DFT results

Calculations on neutral interstitial Li (Li(i)) in ordered Na0.5Li0.5Ta0.5Nb0.5O3 in #146 (40-atom supercell, referenced to the pure elements) with SevenNet-l3i5+D3(BJ) (machine-learned potential) yield an E_form of -1.4 eV. Calculations on the (10-10) surface of PtTe2 in P-3m1 (10.5 Å film) with AM05 yield a WF of 4.8 eV. As measured, PtTe2 (1T, P-3m1) has a work function of 4.65 eV (single crystal, (001) face, ultraviolet photoelectron spectroscopy). With PBE+D3(BJ), we obtain for a substitutional As impurity at the Se site (As(Se)) in VSe2 in #164 (site fraction 1/18) a density of states within about 0.4 eV of the Fermi energy of 0.649 states/eV per atom, a spin polarization around the Fermi energy of 3.76 % and a maximum site-projected spin moment of 0.590 μB. With DFT-PBE, we obtain for BaIn4 in #139 (remark: doubtful: it includes the strain energy of another functional's geometry) an E_f of -0.4 eV atom⁻¹.